compound; symmetry; case; expt.; method; remark; result
CdHgAsI; R3m; (11-20) surface, 6.9 Å film; -; PBE; -; CBM depth below vacuum 4.0 eV
Al4TeSeS2; P3m1; Hg substituting for Al (site 1 of 4), 1 in 16; -; LDA; doubtful: it includes the strain energy of another functional's geometry; substitution energy E_sub 1.4 eV
SiGe; R3m; neutral Ge vacancy (next to 1 Ge and 3 Si), under +2.4% of biaxial strain in the (0001) plane ({111} on the underlying cubic axes), 32-atom cell; -; PBEsol; -; theoretical E_LUMO − E_HOMO 0.000 eV
SrCuP; P63/mmc; neutral Cu-on-P antisite, 24-atom cell, from the pure elements; -; PET-OMAD-S (machine-learned potential); -; formation energy E_f 3.2 eV
monoclinic C1 Hf3 N2; P21/m, no. 11; neutral vacancy on the C sublattice, supercell of 24 atoms; -; r²SCAN; -; N(E) within ~0.4 eV of EF 0.259 states/eV per atom
rhombohedral bismuth iodide; -; two-dimensional structure, number of layers: 4; BiI3 (6-layer polytype, R-3): band gap = 2.8 eV (film, 1 layer, scanning tunnelling spectroscopy); HSE06+D3(BJ); -; theoretical band-gap energy 3.1 eV
rhombohedral Bi1 Ge1 Sb1 Te4; R3m, no. 160; two-dimensional structure, 1-layer-thick film; -; rev-vdW-DF2; -; IP 5.2 eV
monoclinic Cl1 N1 Os2 P2; Pc, no. 7; (010) facet, slab thickness = 11.2 Å; -; PET-OMAD-S (machine-learned potential); -; surface energy per unit area 0.4 J/m2
orthorhombic intermetallic FeNi4; Immm, no. 71; (001) facet, slab thickness = 6.1 Å; -; LDA; -; "average nearest-neighbor distance 2.350 Å; slab thickness d between the centres of the outermost atoms 4.677 Å; shortest nearest-neighbor distance 2.339 Å"
rhombohedral MgZrN2 (magnesium zirconium nitride); R-3m, no. 166; (11-20) facet, slab thickness = 9.7 Å; -; r2SCAN+rVV10; -; CBM depth below vacuum 2.4 eV
Si7C; P-4m2; -; -; PBE; -; N(E) within ~0.4 eV of EF 0.066 states/eV per atom
rhombohedral Mg2 O6 Si1 Ti1; R3, no. 146; -; -; RPBE; -; "theoretical largest eigenvalue gap in the neighborhood of the Fermi level 3.459 eV; theoretical E_LUMO − E_HOMO 3.459 eV"